Calculated properties

Within PBE, AlCu<sub>2</sub>InS<sub>4</sub> [I-4, No. 82] is found to have a volume of 20 Å3/atom.
InGa3SeS3 [P3m1] (-1% uniaxial strain along [0001]) was studied in PBE+D3(BJ), where its volume equals 23 Å3/atom.
Within PET-OMAD-S (machine-learned potential), Hf3Al3C5 [P63/mmc] is found to have a volume of 12 Å3/atom.
Within PET-OMat-S (machine-learned potential), cubic Laves phase Zn<sub>2</sub>Zr (-3% strain applied along the [001] axis) is found to have a volume of 17 Å3/atom. In the lab, unstrained Zn2Zr (Fd-3m) shows a volume of 16.86 Å³/atom (diffraction).
O<sub>8</sub>Si<sub>3</sub>Sn [C2/m, No. 12] (+2% strain applied along the [010] axis) was studied in PBE, where its volume equals 9 Å3/atom.
I<sub>2</sub>Te [P4<sub>2</sub>/mnm, No. 136] was studied in r2SCAN+D3(BJ), where its volume equals 49 Å3/atom.
Within PET-MAD-S 1.6 (machine-learned potential), CrMoN<sub>2</sub> [P-3m1, No. 164] (biaxial ε<sub>∥</sub> = -1.5%, (0001) plane) is found to have a volume of 9 Å3/atom.
Al<sub>2</sub>BaHfO<sub>6</sub> [R32, No. 155] was studied in MACE-MPA-0 (machine-learned potential), where its volume equals 11 Å3/atom.